Simulation summary

## zinc-blende CdTe (F-43m), -0.5% uniaxial strain along [111]
PBE results
average volume per atom: 36.2 Å3/atom
observed: unstrained CdTe (F-43m): volume 34.01 Å³/atom (diffraction)

## cubic Rh₃LaB (Pm-3m, No. 221), +0.75% [001] uniaxial strain
MACE-MPA-0 (machine-learned potential) results
average volume per atom: 15.7 Å3/atom
observed: unstrained Rh3LaB (Pm-3m): volume 15.42 Å³/atom (diffraction)